We ran DFT-r2SCAN on CoMnO$_3$(OH) (P2$_1$/m) and found that its elastic shear modulus is 147 GPa and its Young modulus is 359 GPa.
We ran DFT-r2SCAN on PaTi$_2$O$_2$ (Cmmm) and found that its elastic shear modulus is 115 GPa and its Young modulus is 288 GPa.
When Mo$_5$CoB$_4$ (P4/m) is calculated with DFT-PBE, the elastic shear modulus is 164 GPa and the Young modulus is 416 GPa.
We ran DFT-r2SCAN on PbFCl-type strontium bromide fluoride and found that its elastic shear modulus is 23 GPa and its Young modulus is 58 GPa.
When chrisstanleyite (Ag$_2$Pd$_3$Se$_4$) is calculated with r²SCAN+rVV10, the elastic shear modulus is 25 GPa and the Young modulus is 68 GPa.
When La$_3$B$_2$N$_4$ (Immm) is calculated with DFT-PBE, the elastic shear modulus is 74 GPa and the Young modulus is 187 GPa.
When Ti$_2$VB$_4$C (P3m1) is calculated with DFT-r2SCAN, the elastic shear modulus is 238 GPa and the Young modulus is 550 GPa.
When cubic perovskite caesium manganese fluoride is calculated with DFT-r2SCAN, the elastic shear modulus is 33 GPa and the Young modulus is 86 GPa.
We ran r²SCAN+rVV10 on Bi$_2$Cd$_2$Zr$_3$S$_{11}$ (P$\bar{3}$m1) and found that its elastic shear modulus is 23 GPa and its Young modulus is 57 GPa.
When dicopper sulfide (Cu$_2$S) (C2/c) is calculated with DFT-r2SCAN, the elastic shear modulus is 21 GPa and the Young modulus is 56 GPa.
We ran DFT-PBE on TaMn$_2$ (Fd$\bar{3}$m) and found that its elastic shear modulus is 83 GPa and its Young modulus is 220 GPa.
When Ta$_5$WC$_4$ (P6$_3$/mmc) is calculated with DFT-r2SCAN, the elastic shear modulus is 155 GPa and the Young modulus is 396 GPa.
When Zr$_3$Be$_5$Zn (P$\bar{6}$m2) is calculated with DFT-r2SCAN, the elastic shear modulus is 89 GPa and the Young modulus is 215 GPa.
We ran DFT-r2SCAN on BaP3 (C2/m) and found that its elastic shear modulus is 25 GPa and its Young modulus is 64 GPa.
When BiPaO$_4$ (I4$_1$/amd) is calculated with r²SCAN+rVV10, the elastic shear modulus is 68 GPa and the Young modulus is 182 GPa.
When Be3B2O6 (C2) is calculated with DFT-r2SCAN, the elastic shear modulus is 163 GPa and the Young modulus is 393 GPa.
When B$_{3}$ErMo (P2$_{1}$/m) (spin-unpolarized) is calculated with DFT-PBE, the elastic shear modulus is 158 GPa and the Young modulus is 375 GPa.
When RbPt$_3$Hg$_4$Bi (P6/mmm) is calculated with DFT-r2SCAN, the elastic shear modulus is 23 GPa and the Young modulus is 63 GPa.
When ZrSnTe (P4/nmm) is calculated with DFT-r2SCAN, the elastic shear modulus is 58 GPa and the Young modulus is 143 GPa.
When NaCl-type zirconium monosulfide is calculated with DFT-r2SCAN, the elastic shear modulus is 56 GPa and the Young modulus is 148 GPa.
We ran r²SCAN+rVV10 on Cs$_2$SrMgBi$_2$ (P2$_1$/m) and found that its elastic shear modulus is 13 GPa and its Young modulus is 33 GPa.
We ran DFT-PBE on perovskite-type YRh$_3$B (Pm$\bar{3}$m) and found that its elastic shear modulus is 86.1 GPa and its Young modulus is 223 GPa.
We ran DFT-r2SCAN on NbO-type molybdenum mononitride and found that its elastic shear modulus is 207 GPa and its Young modulus is 515 GPa. In the lab, MoN (P63mc) shows a shear modulus of 190 GPa (ultrasonic sound velocities).
We ran DFT-PBE on WNi4 (I4/m) and found that its elastic shear modulus is 97.8 GPa and its Young modulus is 258 GPa. When WNi4 (alloy, Fm-3m) is measured, the Young's modulus is 253 GPa (film, nanoindentation).
We ran DFT-r2SCAN on V$_2$CoB$_2$H (P4/mbm) and found that its elastic shear modulus is 199 GPa and its Young modulus is 481 GPa.
We ran DFT-r2SCAN on MoReB (P4/mbm) and found that its elastic shear modulus is 171 GPa and its Young modulus is 441 GPa.
When scandium oxide bromide (ScOBr) (Pmmn) is calculated with r²SCAN+rVV10, the elastic shear modulus is 26 GPa and the Young modulus is 63 GPa.
We ran r²SCAN+rVV10 on KRu2As2 (I4/mmm) and found that its elastic shear modulus is 25 GPa and its Young modulus is 64 GPa.
When ZrCoSn (P$\bar{6}$2m) is calculated with DFT-r2SCAN, the elastic shear modulus is 78 GPa and the Young modulus is 197 GPa.
We ran r²SCAN+rVV10 on CsRbPtC$_2$ (P$\bar{3}$m1) and found that its elastic shear modulus is 17 GPa and its Young modulus is 44 GPa.
We ran DFT-r2SCAN on Pt$_6$Ge (P4/mmm) (spin polarization neglected) and found that its elastic shear modulus is 50 GPa and its Young modulus is 141 GPa.
When La$_4$NiPtSb$_4$ (P$\bar{6}$m2) is calculated with DFT-r2SCAN, the elastic shear modulus is 32 GPa and the Young modulus is 84 GPa.